Computed values

Formula  Symmetry  System  expt.  Method  Remark  Result
GaAl3O6  R-3  R-3 site ordering, fraction of unlike pairs = 12%  -  DFT-PBEsol  -  formation energy from the elements -2.85 eV/atom
In  Im-3m  -  -  DFT-PBEsol  -  density of electronic states g(E) within roughly 0.2 eV on either side of the Fermi level 0.480 states/eV per atom; mean carrier speed at the Fermi energy 14.35 10⁵ m/s
ZrWO5  I4mm  -  -  DFT-PBEsol  -  m_e* 0.42 m₀
bcc W  -  -  shear modulus = 151.4 GPa (single crystal, 298 K, same in all directions), Young's modulus = 410 GPa (bcc), C11 = 501 GPa (bcc), C12 = 204.53 GPa (bcc, single crystal, 300 K)  DFT-PBE  -  density of electronic states g(E) within roughly 0.2 eV on either side of the Fermi level 0.449 states/eV per atom; mean carrier speed at the Fermi energy 7.851 10⁵ m/s; shear modulus (VRH average) 148.7 GPa; modulus of elasticity (Hill average) 383.6 GPa; elastic modulus C11 514.4 GPa; elastic modulus C12 199.8 GPa
SnHfGe2  R3m  -  -  DFT-PBE  -  formation energy from the elements 0.25 eV/atom
rock-salt CrN  Fm-3m  -  formation enthalpy = -123.5 kJ/mol (fcc, 298 K)  DFT-PBEsol  not the ground state  formation energy from the elements -0.50 eV/atom
SnGeSe2  Pmc21  uniaxial strain ∥ [100]: -1.5%  -  DFT (LDA)  -  theoretical band-gap energy 0.32 eV
Nb6Fe8Ni8Si7  Fm-3m  -  -  DFT-PBE  -  atomic volume 12.3 Å³/atom
BaZrO3  P63/mmc  -  BaZrO3 (cubic, Pm-3m): density = 6.26 g/cm³ (theoretical (X-ray) density)  DFT-PBEsol  -  crystal density 6.052 g/cc; nearest-neighbor distance averaged over all atoms 2.220 Å; a-axis lattice constant 5.973 Å; c 14.74 Å; average Zr-site bond length (6 nearest neighbors) 2.091 Å
Co3PtNi4Si4  Pm  -  -  SevenNet-0 (machine-learned potential)  -  lowest ω_opt(Γ) (< 0 if imaginary) 73.57 1/cm
YVSe2Te2  P-6m2  -  -  optB88-vdW  -  net magnetization 0.00 μ_B/atom
Sc2GaAlO6  Cm  -  -  DFT-PBE  -  a-axis lattice constant 12.25 Å; cell length b 3.202 Å; c 5.838 Å; crystal density 4.123 g/cc; nearest-neighbor distance averaged over all atoms 1.912 Å; β angle of the conventional unit cell 96.10 °
TaPbS2  P63/mmc  -2.4% biaxial strain in the (0001) plane  -  DFT-PBE  doubtful  energy difference ΔE with respect to the unstrained lattice 15.68 meV per atom
NaHgP  P4/nmm  -  -  MACE-MPA-0 (machine-learned potential)  -  atomic volume 23.7 Å³/atom
Sn2CSi  P21/m  -  -  r²SCAN+rVV10  -  density of electronic states g(E) within roughly 0.2 eV on either side of the Fermi level 0.067 states/eV per atom
wurtzite ZnTe  -  -  ZnTe (P63mc): band gap = 2.3 eV (nanostructure, micro-photoluminescence of single nanowires at room temperature)  GW (G0W0 from PBE)  -  theoretical band-gap energy 2.30 eV
Mg5S3Se2  R3m  -  -  optB88-vdW  -  reciprocal of the direction-averaged inverse hole effective mass 0.784 m₀
MgZnO2  Pmc21  -  -  RPBE  -  atomic volume 12.8 Å³/atom
CdHgI4  P-4m2  (001) plane strained biaxially by -2.25%  -  PBE+D3(BJ)  -  lowest ω_opt(Γ) (< 0 if imaginary) 14.37 1/cm
cubic ReO3  -  uniaxial strain ∥ [001]: +2%  -  DFT (LDA)  -  mean carrier speed at the Fermi energy 8.945 10⁵ m/s; energy difference ΔE with respect to the unstrained lattice 9.919 meV per atom; axial stress under uniaxial loading (tensile positive) 12.44 GPa
AgCu5Sn2  Pm  -2% biaxial strain in the (010) plane  -  DFT-PBEsol  -  atomic volume 14.4 Å³/atom
wurtzite ZnSe  P63mc  -  ZnSe (zincblende, F-43m): bulk modulus = 62.4 GPa  DFT-PBE  -  incompressibility 57 GPa
rutile SnO2  P42/mnm  +3% [001] uniaxial strain, lateral dimensions fixed  unstrained SnO2 (rutile (cassiterite), P42/mnm): highest zone-centre phonon = 773 cm⁻¹ (Raman)  DFT-PBEsol  without LO-TO splitting  top zone-centre optical mode 701 1/cm
LiSi2C4  Amm2  -  -  PET-OMAD-S (machine-learned potential)  -  formation energy from the elements 0.39 eV/atom
Mg3SbBi  P3m1  (0001) plane strained biaxially by -0.8%  -  DFT-r2SCAN  without LO-TO splitting  top zone-centre optical mode 249 1/cm
Cd2PI  -  2D sheet  -  DFT-PBE  -  E_vac − E_CBM 3.68 eV
fluorite PrO2  -  at p = 8 GPa  -  DFT-PBEsol  -  net magnetization 0.33 μ_B/atom
ScNbO4  P-4m2  at p = 5 GPa  -  DFT-PBE  -  ΔV/V_0 -2.876 %
RhCo4Ni2  R3m  +3% biaxial strain in the (0001) plane, other dimensions held  -  DFT-PBE  -  density of electronic states g(E) within roughly 0.2 eV on either side of the Fermi level 1.315 states/eV per atom; spin polarization near E_F -68.52 %; maximum local spin moment 1.919 μB; energy difference ΔE with respect to the unstrained lattice 30.86 meV per atom; mean in-plane normal stress in the tension-positive convention 12.97 GPa
Hg6SeS2Te3  P31m  -  -  DFT-r2SCAN  -  atomic volume 31.3 Å³/atom
YScAlN3  P3m1  +0.5% biaxial strain in the (0001) plane  -  DFT-PBE  -  energy difference ΔE with respect to the unstrained lattice 0.753 meV per atom; mean in-plane normal stress in the tension-positive convention 2.148 GPa
CuPt-ordered In2AsSb  R3m  (10-10) plane strained biaxially by +0.5%  -  DFT-PBEsol  doubtful  density of electronic states g(E) within roughly 0.2 eV on either side of the Fermi level 0.036 states/eV per atom